Calculated properties

PBEsol run on orthorhombic Ga₂AlAs₃ (space group No. 44), (010) facet, d_slab = 12.1 Å finished: valence band maximum below the vacuum level = 5.12 eV
PBEsol run on cubic Ti₂C, (001) facet, d_slab = 4.3 Å finished: γ_surf = 2.09 J/m²
r2SCAN run on tetragonal TiNbCN (space group No. 123), neutral nitrogen vacancy defect, 32-atom simulation cell finished: mean radial shift ⟨Δr⟩ of the defect's first neighbours (negative if inward) = 0.108 Å, maximum displacement of a host atom from its unrelaxed position = 0.124 Å
PBE+D3(BJ) run on hexagonal BiTeCl (space group No. 186), neutral chlorine vacancy defect, 24-atom supercell, +1.6% in-plane biaxial strain, (0001)-oriented in the ordered crystal's frame (remark: doubtful: the moment doesn't fit the electron count, so bands are partly filled on this k-mesh) finished: total magnetization of the cell = 0.557 μ_B, highest spin moment of any atom = 0.113 μ_B
r2SCAN run on orthorhombic Ru₆Ga₅Al (space group No. 47), neutral gallium vacancy defect (site 2 of 3), 24-atom simulation cell finished: density of states within about 0.4 eV of the Fermi energy = 0.935 states/eV per atom
PBE run on monoclinic Y₂AlSnGe₂ (space group No. 12), (100) facet, d_slab = 10.4 Å finished: mean distance to the closest neighbouring atom = 2.861 Å, slab thickness between the outermost nuclei = 8.460 Å, smallest interatomic separation = 2.754 Å
HSE06 run on MoSeTe, freestanding sheet finished: calculated band gap = 1.72 eV
PBE run on monoclinic Ti₃Mo₄ (space group No. 12) finished: unit-cell edge length a = 18.23 Å, lattice parameter b = 4.362 Å, lattice parameter c = 2.812 Å, crystal density = 7.857 g/cc, mean distance to the closest neighbouring atom = 2.658 Å, angle β between the conventional lattice vectors a and c = 94.31 deg
WC run on fcc Au finished: mean atomic volume = 17.1 Å³ per atom [expt.: volume 16.96 Å³/atom (diffraction)]
LDA run on zinc-blende GaSb (space group F-43m), (110) surface, 4.3 Å film finished: E_vac − E_CBM = 4.12 eV [expt.: electron affinity 4.06 eV (single crystal, (110) face, photoelectric threshold minus gap)]
MS2 run on triclinic Sb₄SSe₃Te₂ (space group No. 1), neutral antisite selenium on the tellurium sublattice (site 2 of 2), 30-site supercell, all Δμ = 0 relative to the elemental phases (remark: doubtful: it includes the strain energy of another functional's geometry) finished: formation enthalpy = -0.12 eV
PBEsol run on orthorhombic tridymite (SiO₂) (space group No. 20), (110) facet, d_slab = 13.1 Å finished: E_vac − E_CBM = 4.74 eV [expt.: SiO2 (phase not stated): electron affinity 0.9 eV]
PBE run on rhombohedral PdAu (space group No. 166), (112̄0) facet, d_slab = 8.6 Å finished: density of states within about 0.2 eV of the Fermi energy = 1.023 states/eV per atom
PBE run on cubic BaZrO₃, neutral oxygen vacancy defect, 40-atom simulation cell finished: mean radial shift ⟨Δr⟩ of the defect's first neighbours (negative if inward) = 0.015 Å, maximum displacement of a host atom from its unrelaxed position = 0.026 Å
PBEsol run on orthorhombic Sn₂S₃Te (space group No. 44), (110) facet, d_slab = 5.4 Å (remark: doubtful: it includes the strain energy of another functional's geometry) finished: γ_surf = 0.37 J/m²
PBEsol run on TaTi5C4Si2 (space group P3m1) finished: density of states within about 0.4 eV of the Fermi energy = 0.298 states/eV per atom